First-principles data

When wurtzite SiGe ((0001) in-plane biaxial strain of +4.5%, no out-of-plane cell relaxation) is calculated with PET-OMAD-S (machine-learned potential), the total energy per atom referenced to zero strain is 45.75 meV atom⁻¹ and the average in-plane normal stress (+ tensile, − compressive) is 6.926 GPa.
We ran GGA-PBE on MgSiN2 (space group P3m1) (remark: without LO-TO splitting) and found that its top zone-centre optical mode is 1024 cm⁻¹. In experiments on MgSiN2 (wurtzite-derived orthorhombic, Pna21), the highest zone-centre phonon is 1026 cm⁻¹ (powder, Raman).
We ran GGA-PBEsol on hexagonal LaCu$_{2}$ (space group P6/mmm) and found that its electronic density of states near the Fermi level (within about 0.2 eV) is 0.616 states/eV per atom and its average v$_{F}$ is 5.380 10⁵ m/s.
We ran GGA-PBE on cubic SrSnO$_{3}$ (space group Pm-3m) (uniaxial strain ∥ [111]: +2%, transverse dimensions constant) and found that its mean NN distance is 2.237 Å, its min. Sr–1NN distance is 2.908 Å and its maximum distance from Sr to its first-shell neighbors is 2.946 Å.
We ran PET-OMat-S (machine-learned potential) on hexagonal Mg2Ni (space group P6222) (-2% uniaxial strain along [0001]) and found that its volume is 16.8 Å³ per atom. Experiment gives unstrained Mg2Ni (P6222) a volume of 17.25 Å³/atom (diffraction).
When trigonal MgGeZnO$_{3}$ (space group P3m1) is calculated with GGA-PBEsol, the volume is 13.1 Å³ per atom.
We ran SevenNet-l3i5 (machine-learned potential) on tetragonal GeS$_{2}$ (space group I-42d) and found that its volume is 25.3 Å³ per atom. Measurements on it find a volume of 22.88 Å³/atom (diffraction).
When orthorhombic Ta$_{3}$Si$_{4}$As$_{2}$ (space group C222) is calculated with DFT-LDA, the electronic density of states near the Fermi level (within about 0.2 eV) is 0.370 states/eV per atom.
We ran MACE-MPA-0 (machine-learned potential) on monoclinic Bi$_{4}$PO$_{4}$I (space group C2/m) and found that its volume is 21.4 Å³ per atom.
We ran GGA-PBE on hexagonal WCrP$_{2}$Cl$_{2}$ (space group P-6m2) (remark: doubtful: it includes the strain energy of another functional's geometry) and found that its enthalpy of formation is 0.06 eV per atom.
When monoclinic Li$_{2}$YBiS$_{4}$ (space group C2/m) is calculated with PBE0@PBE, the calculated electronic band gap is 3.26 eV.
When zinc-blende AlAs (space group F-43m) (+6.75% shear strain between [110] and [001]) is calculated with GW (G₀W₀@PBE), the calculated smallest valence-to-conduction band gap at the same k-point is 2.258 eV. In experiments on unstrained AlAs (zincblende, F-43m), the smallest direct gap is 2.95 eV (300 K).
When orthorhombic MnFePtPd$_{5}$ (space group Pmmm) is calculated with GGA-PBEsol (remark: doubtful), the electronic density of states near the Fermi level (within about 0.2 eV) is 0.740 states/eV per atom and the spin polarisation near the Fermi level is -8.91 %.
We ran GGA-PBEsol on monoclinic Hf$_{2}$ZrTiO$_{8}$ (space group Pm) (uniaxial strain ∥ [010]: +1.6%, transverse dimensions constant) and found that its total energy per atom referenced to zero strain is 2.110 meV atom⁻¹ and its uniaxial stress σ (positive in tension) is 4.260 GPa.
When orthorhombic SiTeO$_{4}$ (space group Cmmm) is calculated with SevenNet-l3i5 (machine-learned potential), the volume is 11.0 Å³ per atom.
When tetragonal SrNi$_{2}$As$_{2}$ (space group I4/mmm) (+3% isotropic strain within the (001) plane) is calculated with GGA-PBE, the ε$_{⊥}$ (normal to the (001) plane) is -4.556 %.
We ran GGA-PBEsol on rhombohedral FeGaO$_{3}$ (space group R32) and found that its magnetic moment per atom is 0.00 μB per atom. In experiments on FeGaO3 (orthorhombic Pc2_1n, Pna21), the saturation moment per atom is 0.09 μB (ceramic, 5 K, vibrating sample magnetometry).
When cubic MoLi$_{7}$ (space group Fm-3m) is calculated with GGA-PBE, the electronic density of states near the Fermi level (within about 0.2 eV) is 0.469 states/eV per atom, the spin polarisation near the Fermi level is -9.64 % and the highest spin magnetic moment among all atomic sites is 2.794 μ_B.
When argutite (GeO$_{2}$) (-1.5% [001] uniaxial strain) is calculated with GGA-PBEsol, the lowest zone-centre optic mode frequency (negative when imaginary) is 145.4 cm⁻¹, the one-third of the trace of the high-frequency dielectric tensor is 4.332 and the polarization-averaged long-wavelength refractive index is 2.081. Measurements on unstrained GeO2 (P42/mnm) find an electronic permittivity of 4.4 (along c). Measurements on unstrained GeO2 (tetragonal, rutile, P42/mnm) find a refractive index of 2.05.
When L12 FePt$_{3}$ is calculated with EAM (force field) (remark: not the ground state; without LO-TO splitting), the top zone-centre optical mode is 203 cm⁻¹.
We ran GGA-PBE on rhombohedral ZnSiN$_{2}$ (space group R-3m) and found that its volume is 8.8 Å³ per atom.
When orthorhombic AlB$_{2}$P$_{2}$As (space group Imm2) (uniaxial strain ∥ [010]: -3%, transverse dimensions constant) is calculated with PET-OMAD-S (machine-learned potential), the total energy per atom referenced to zero strain is 9.562 meV atom⁻¹ and the uniaxial stress σ (positive in tension) is -6.999 GPa.
When ZrTi3O8 (space group P2/m) (-1% biaxial strain in the (010) plane) is calculated with GFN1-xTB (tight binding), the volume is 9.8 Å³ per atom.
We ran MACE-MPA-0 (machine-learned potential) on rhombohedral Sc$_{3}$In$_{2}$N$_{5}$ (space group R-3m) and found that its c$_{44}$ is 88.34 GPa, its polycrystalline Poisson's ratio ν (Hill average) is 0.247, its aggregate compressional wave velocity V$_{P}$ is 7.269 km s⁻¹, its transverse acoustic velocity v$_{T}$ in polycrystalline form is 4.213 km s⁻¹ and its Debye temperature derived from elastic moduli is 607.2 K.